Simulation summary

## NiPt5 (space group Cmmm)
DFT (r2SCAN) results
lattice parameter along the a axis: 3.878 Å
unit-cell parameter b: 11.66 Å
lattice constant c: 3.895 Å
density ρ: 19.49 g/cm^3
mean nearest-neighbour distance: 2.705 Å

## C4H12F4O2Se2Sn2 (space group P-1), +1.2% [100] uniaxial strain
HSE06+D3 results
lattice parameter along the a axis: 5.929 Å
unit-cell parameter b: 7.610 Å
lattice constant c: 7.929 Å
density ρ: 2.915 g/cm^3
mean nearest-neighbour distance: 1.409 Å
shortest center-to-vertex distance in the O coordination polyhedron: 1.713 Å

## S4Se2SnTa2 (space group P3m1), -1.2% equibiaxial strain in (0001)
r²SCAN+D3(BJ) results
lattice parameter along the a axis: 3.402 Å
lattice constant c: 19.24 Å
density ρ: 6.602 g/cm^3
mean nearest-neighbour distance: 2.545 Å
shortest center-to-vertex distance in the Se coordination polyhedron: 2.660 Å
longest Se bond length in the first coordination shell: 2.665 Å

## TaWMo3 (space group Cm), -2.4% biaxial strain in the (001) plane
DFT (r2SCAN) results
lattice parameter along the a axis: 12.80 Å
unit-cell parameter b: 4.386 Å
lattice constant c: 2.844 Å
density ρ: 13.71 g/cm^3
mean nearest-neighbour distance: 2.672 Å
shortest center-to-vertex distance in the Ta coordination polyhedron: 2.707 Å

## Mg3IrAu2 (space group P4/mmm)
DFT (r2SCAN) results
lattice parameter along the a axis: 3.134 Å
lattice constant c: 10.06 Å
density ρ: 11.07 g/cm^3
mean nearest-neighbour distance: 2.753 Å

## Al3Ru2 (space group I4/mmm), -1.5% equibiaxial strain in (001)
DFT (r2SCAN) results
lattice parameter along the a axis: 3.032 Å
lattice constant c: 14.44 Å
density ρ: 7.084 g/cm^3
mean nearest-neighbour distance: 2.519 Å
shortest center-to-vertex distance in the Ru coordination polyhedron: 2.492 Å
longest Ru bond length in the first coordination shell: 3.039 Å

## GeMnZr (space group I4/mmm)
DFT (PBEsol) results
lattice parameter along the a axis: 3.751 Å
lattice constant c: 13.55 Å
density ρ: 7.623 g/cm^3
mean nearest-neighbour distance: 2.568 Å
shortest center-to-vertex distance in the Zr coordination polyhedron: 2.729 Å
longest Zr bond length in the first coordination shell: 2.949 Å

## CdO7Si2Zr (space group C2), -1.5% [100] uniaxial strain
hybrid DFT (HSE06) results
lattice parameter along the a axis: 6.710 Å
unit-cell parameter b: 8.678 Å
lattice constant c: 4.763 Å
density ρ: 4.566 g/cm^3
mean nearest-neighbour distance: 1.718 Å
shortest center-to-vertex distance in the Cd coordination polyhedron: 2.213 Å

## Mg2Be2ZnTe5 (space group R3m), at 1 GPa
DFT (r2SCAN) results
lattice parameter along the a axis: 3.968 Å
lattice constant c: 49.72 Å
density ρ: 5.657 g/cm^3
mean nearest-neighbour distance: 2.779 Å
shortest center-to-vertex distance in the Mg coordination polyhedron: 2.897 Å
longest Mg bond length in the first coordination shell: 2.953 Å

## Cd3SnTe4 (space group Pm-3m)
DFT (r2SCAN) results
lattice parameter along the a axis: 6.142 Å
density ρ: 6.926 g/cm^3
mean nearest-neighbour distance: 3.071 Å
shortest center-to-vertex distance in the Cd coordination polyhedron: 3.071 Å
longest Cd bond length in the first coordination shell: 3.071 Å

## C2H9N4O4P (space group Cc)
HSE06+D3 results
lattice parameter along the a axis: 6.576 Å
unit-cell parameter b: 6.709 Å
lattice constant c: 16.33 Å
density ρ: 1.706 g/cm^3
mean nearest-neighbour distance: 1.140 Å
angle β between the conventional lattice vectors a and c: 95.90 °
lab value: a = 6.683, b = 6.753, c = 16.243 Å (single crystal, 80 K, single-crystal X-ray diffraction, on the paper's own axes)

## monoclinic hafnium oxide (space group P21/c), -0.75% equibiaxial strain in (001)
DFT (PBEsol) results
lattice parameter along the a axis: 5.040 Å
unit-cell parameter b: 5.118 Å
lattice constant c: 5.279 Å
density ρ: 10.41 g/cm^3
mean nearest-neighbour distance: 2.054 Å
shortest center-to-vertex distance in the Hf coordination polyhedron: 2.021 Å
lab value: HfO2 (P21/c): a = 5.117, b = 5.175, c = 5.291 Å (on the paper's own axes); unstrained HfO2 (monoclinic, P21/c): density 10.3 g/cm³ (powder)